GeSn₄ (space group R3̄m, no. 166), [010] axis strained by +2.4%, remaining dimensions unchanged; DFT (r2SCAN); average DOS within approximately ±0.2 eV of the Fermi level: 0.054 states/eV per atom
TiSe2 (space group P-3m1), on the lattice of SnSe2; PBE+D3(BJ); single-crystal elastic constant C33: 7.72 GPa; single-crystal elastic constant C44: 7.63 GPa; Poisson's ratio (Voigt–Reuss–Hill average): -0.015; vs expt.: unstrained TiSe2 (P-3m1): C44 14.3 GPa; unstrained TiSe2 (trigonal, P-3m1): C33 39 GPa (single crystal, inelastic neutron scattering)
GaTlCs₂Cl₆ (space group Fm3̄m, no. 225); DFT (PBE); cell volume per atom: 33.3 Å³/atom
RuFe3Si4 (space group R3), -1% biaxial strain in the (0001) plane; GW (G0W0 from PBE) (remark: doubtful: the gap is so narrow that the bands may be crossed or inverted); theoretical lowest direct bandgap: 0.123 eV
LiCsO (space group Cmcm, no. 63); DFT (PBEsol); cell volume per atom: 25.3 Å³/atom
Y2GeSiO7 (space group Cm), -0.5% biaxial strain in the (010) plane; HSE06@PBE; theoretical VBM–CBM gap: 6.18 eV
Zn₂MgO₃ (space group P3m1, no. 156); vdW-DF-C09; cell volume per atom: 11.9 Å³/atom
GaAg₄V₂Si (space group R3̄m, no. 166); DFT-LDA; total magnetic moment per atom: 0.58 μ_B/atom
AlBNSb (space group P6̄m2, no. 187); PET-MAD-S 1.6+D3(BJ) (machine-learned potential); minimum optical phonon frequency ω_min at the Γ point (imaginary modes negative): -143.2 1/cm
NbTiO₄ (space group Cmmm, no. 65); DFT (r2SCAN); cell volume per atom: 11.1 Å³/atom
Zr8FeCo3 (space group C222); DFT (PBE); cell volume per atom: 18.6 Å³/atom
FeCr₅As₃ (space group Imm2, no. 44); DFT (PBE); theoretical k-mesh bandgap (can be wider than the actual bandgap, values under 0.1 eV given as 0): 0.00 eV
rhombohedral C3S (space group R3m, no. 160); DFT (PBE); cell volume per atom: 14.0 Å³/atom; vs expt.: volume 13.10 Å³/atom (diffraction)
Ta2W2Ge3Si5 (space group Pm); BLYP (remark: doubtful: it includes the strain energy of another functional's geometry); enthalpy of formation: 0.14 eV/atom
GaVCGe (space group P3m1), at 4.5 GPa; DFT (PBEsol); cell volume per atom: 14.5 Å³/atom
Ba2InNbO6 (space group P4/mmm), +2% biaxial strain in the (001) plane; DFT (r2SCAN) (remark: doubtful); conduction-band effective mass: 0.49 mₑ